Formula, Space group, Case, Method, Calculated band gap [eV], expt.
Ba₂CaF₆, No. 71, on the lattice of Ba2PbF6, r²SCAN+rVV10, 6.9, -
RbMgAs, No. 129, -, HSE06 hybrid DFT, 1.8, -
CaTaO₃, No. 161, -, MS-PBEl, 0.0, -
NaC₂O₂, No. 12, -, HSE06 hybrid DFT, 3.4, -
yttrium vanadate, No. 141, +0.5% uniaxial strain along [001], HSEsol, 4.4, unstrained YVO4 (I41/amd): optical gap = 4.0 eV (approximate absorption edge)
BaTaNbO₆, No. 8, -, HSE06 hybrid DFT, 5.2, -
MgCd₂ZnSe₄, No. 8, -, r2SCAN meta-GGA, 1.6, -
NbIrP, No. 189, -, GGA-PBEsol, 0.0, -
ZrSe3, P21/m, +1% uniaxial strain along [010], r²SCAN+D3(BJ), 0.7, "ZrSe3 (P21/m): optical gap = 1.1 eV (for indirect transitions, at room temperature, from a Tauc plot of absorption, on a single crystal)"
KAgSnCl₆, No. 149, -, DSH, 5.8, -
HfZrSnS6, Cm, "+2% biaxial strain in the (001) plane, other dimensions held", CAM-B3LYP, 4.4, -
Pt₄S₃Se₃Te₂, No. 156, -, WC, 0.0, -
In₂GaAlAs₄, No. 156, on the lattice of In2GaAlP4, HSE06 hybrid DFT, 1.0, -
Pt2B, P63/mmc, "+2.25% biaxial strain in the (0001) plane, other dimensions held", OFR2, 0.0, -
ZnSnSb2, I-42d, +1.5% biaxial strain in the (110) plane, HISS, 0.6, "unstrained ZnSnSb2 (chalcopyrite, I-42d): band gap = 0.4 eV (298 K)"
BaSr2GaO, P4/mmm, -, HSE06 hybrid DFT, 0.0, -
V₂Ir₃Sn, No. 123, -, GGA-PBEsol, 0.0, -
VNO, No. 14, -, HSE06 hybrid DFT, 1.5, -
BaPt₂Cu₂, No. 139, -, HSE06 hybrid DFT, 0.0, -
KIrS2, R3m, +1.5% uniaxial strain along [0001], PBEsol+SOC, 1.1, -
ZnAlAsS, R3m, -3.6% biaxial strain in the (0001) plane, DFT-LDA, 1.1, -
Ba3Al3Ge2SbO14, P321, on the lattice of Ba3Ga3Ge2SbO14, GGA-PBEsol, 3.5, -
CsRbTeF6, P3, +1% biaxial strain in the (0001) plane, r²SCAN+SOC, 5.1, -
dimagnesium silicate, No. 164, -, PBEsol+D3(BJ), 4.8, "Mg2SiO4 (forsterite, Pnma): optical gap = 7.5 eV (single crystal, onset of absorption, possibly excitonic, band gap may be higher, optical transmission)"